Simulation summary

monoclinic Al2O4Sr [P2_1/c, monoclinic]
functional: an optimally tuned hybrid with spin-orbit coupling
calculated electronic band gap: 7.92 eV
observed: Al2O4Sr (P21): band gap = 6.5 eV

monoclinic Hg3STe2 [Cc, monoclinic]
functional: HSE06
calculated electronic band gap: 0.00 eV

orthorhombic AsO4PbRb [Pnma, orthorhombic]
functional: HSE06
calculated electronic band gap: 4.92 eV

orthorhombic CaMn2O4 [Pbcm, orthorhombic]
functional: HSE06
calculated electronic band gap: 3.90 eV

orthorhombic CuPtS2Sb [Cmc2_1, orthorhombic]
functional: HSE06+D3
calculated electronic band gap: 0.55 eV

triclinic CH5PO3N2 [P-1, triclinic], start: r²SCAN
functional: GW (G0W0@r²SCAN)
calculated electronic band gap: 7.89 eV

orthorhombic CuHfS3Tl [Cmcm, orthorhombic]
functional: HSE06 with spin-orbit coupling
calculated electronic band gap: 1.74 eV

BaV3O6 [Immm]
functional: r²SCAN
calculated electronic band gap: 0.00 eV

rhombohedral BiInSe3 [R3m, rhombohedral]
functional: r²SCAN+rVV10
calculated electronic band gap: 1.03 eV
observed: BiInSe3 (alloy, R-3m): band gap = 0.85 eV (film, optical)

tetragonal GeHf2Sb3 [P-4m2, tetragonal]
functional: r²SCAN
calculated electronic band gap: 0.00 eV

rhombohedral Nb7Rh6 [R-3m, rhombohedral]
functional: r²SCAN
calculated electronic band gap: 0.00 eV

monoclinic O8SrV3 [C2/m, monoclinic]
functional: HSE06
calculated electronic band gap: 2.42 eV

monoclinic BaFO3P [P2_1/c, monoclinic]
functional: HSE06
calculated electronic band gap: 7.32 eV

1T-GeS2
functional: HSE06
calculated electronic band gap: 1.36 eV
observed: GeS2 (phase not stated): band gap = 3.4 eV

Y2ScCu4Ge4 [Immm]
functional: r²SCAN
calculated electronic band gap: 0.00 eV

SnSe15O32 [Cm]
functional: DD-r²SCANH with spin-orbit coupling
calculated electronic band gap: 5.37 eV

Ba2GeTe2Se2 [P21/m]
functional: HSE06
calculated electronic band gap: 1.64 eV

SrCa6O(PO4)4 [R-3m]
functional: r²SCAN
calculated electronic band gap: 4.90 eV

hexagonal O8SiSn6 [P6_3mc, hexagonal]
functional: HSE06
calculated electronic band gap: 2.55 eV

rhombohedral Mn3MoSe6 [R-3, rhombohedral]
functional: r²SCAN
calculated electronic band gap: 0.00 eV

Ag2BeGeS4 [I-4]
functional: r²SCAN
calculated electronic band gap: 1.94 eV

monoclinic Nd2O12W3 [C2/c, monoclinic]
functional: HSE06
remark: 4f levels left out
calculated electronic band gap: 5.28 eV

Dy4Te3S4 [C2/m]
functional: HSE06
remark: 4f levels left out
calculated electronic band gap: 2.10 eV

rhombohedral Cu4P10Sn [R3m, rhombohedral]
functional: HSE06
calculated electronic band gap: 0.96 eV